Sn3Se4 [No. 220]; PBE; atomic volume 25 Å³/atom
Rb2VCl6 [No. 139]; r2SCAN+U+rVV10; atomic volume 26 Å³/atom
LuAgIn [No. 189], without spin polarization; r²SCAN; atomic volume 22 Å³/atom
Hf3ZrN4 [P-6m2]; PBE; atomic volume 12 Å³/atom
C15 LaNi2 [Fd-3m]; PBE; atomic volume 17 Å³/atom; vs observed: volume 16.29 Å³/atom (diffraction)
TiMoB4 [No. 191]; r²SCAN; atomic volume 9 Å³/atom
TaO2I [No. 63]; HSE06; atomic volume 20 Å³/atom
(NH4)2B4O7·2H2O [No. 43]; r2SCAN+rVV10; atomic volume 8 Å³/atom
CaNiO3 [No. 167]; r²SCAN; atomic volume 10 Å³/atom
Cu2MnSiTe4 [No. 121]; r²SCAN; atomic volume 27 Å³/atom
TlCoF6 [No. 2]; HSE06; atomic volume 15 Å³/atom
NaSrIrH6 [No. 216]; r²SCAN; atomic volume 11 Å³/atom